Calculations on TiMoN2 (P63/mmc, No. 194) with DFT (PBEsol) yield a bulk modulus of 332 GPa.
Calculations on SrSnPCl (R3m) with DFT (PBEsol) yield a bulk modulus of 24 GPa.
Calculations on Mg6O5S (P2/m) with MACE-MPA-0 (machine-learned potential) yield a bulk modulus of 121 GPa.
With BLYP, we obtain for Te (Pm-3m, No. 221) a bulk modulus of 39 GPa. In experiments on Te (P3121), the bulk modulus is 23 GPa (298 K).
With PET-OMAD-S (machine-learned potential), we obtain for InAl2Sb2As (Imm2) a bulk modulus of 51 GPa.
Calculations on Mo4IrPt2Ag (Pmm2) with MACE-MPA-0 (machine-learned potential) yield a bulk modulus of 270 GPa.
Calculations on WMnB8 (P2/m, No. 10) with SevenNet-l3i5 (machine-learned potential) yield a bulk modulus of 244 GPa.
Calculations on CaMn2S3 (P-3m1) with PET-OMat-S (machine-learned potential) yield a bulk modulus of 65 GPa.
Calculations on Pt3Pb2TeS (R3m, No. 160) with PET-OMAD-S (machine-learned potential) (remark: doubtful: it relaxed to a cell whose proportions differ from the given one's by over 8%) yield a bulk modulus of 62 GPa.
With GFN1-xTB (tight binding), we obtain for wurtzite GaAs (P63mc, No. 186) a bulk modulus of 55 GPa. Measurements on GaAs (F-43m) find a bulk modulus of 74.8 GPa (single crystal, 300 K, from single-crystal elastic constants).
With DFT-LDA, we obtain for PbZnTe2 (R-3m, No. 166) a bulk modulus of 63 GPa.
Calculations on InGaAlP3 (P3m1, No. 156) with PET-OMat-S (machine-learned potential) yield a bulk modulus of 71 GPa.
With DFT (PBE), we obtain for YInN2 (R-3m, No. 166) a bulk modulus of 156 GPa.
Calculations on Li3SbTe3S (R3m, No. 160) with DFT (PBEsol) yield a bulk modulus of 6 GPa.
With MACE-MPA-0+D3(BJ) (machine-learned potential), we obtain for SnCO4 (I-4, No. 82) a bulk modulus of 36 GPa.
With DFT (PBE), we obtain for Ti2MnRu (P4/mmm) a bulk modulus of 190 GPa.
With EAM (force field), we obtain for Co5Pt3Ni2 (P4/mmm) a bulk modulus of 196 GPa.
Calculations on Ga2SeTe2 (R-3m, No. 166) with rev-vdW-DF2 yield a bulk modulus of 41 GPa. Experimentally, Ga2SeTe2 (defect zincblende, aperiodic 2D vacancy structures, F-43m) has a bulk modulus of 38 GPa (powder, 300 K, high-pressure X-ray diffraction in diamond anvil cell).
Calculations on Cs2CuAlCl6 (P-3m1, No. 164) with DFT (PBEsol) yield a bulk modulus of 16 GPa.
With r2SCAN meta-GGA, we obtain for In2AlP3 (I-4m2, No. 119) a bulk modulus of 76 GPa.
With MACE-MPA-0 (machine-learned potential), we obtain for ZrP2S6 (Fdd2, No. 43) a bulk modulus of 8 GPa.
With AM05, we obtain for CuAu-I ordered InGaAs2 (P-4m2) a bulk modulus of 58 GPa.
Calculations on Ag3Pd3Sn2 (Pm) with MACE-MPA-0 (machine-learned potential) (remark: doubtful: it relaxed to a cell whose proportions differ from the given one's by over 8%) yield a bulk modulus of 96 GPa.
With r2SCAN meta-GGA, we obtain for ScCu (Pm-3m, No. 221) (on the lattice of ScAg) a bulk modulus of 45 GPa.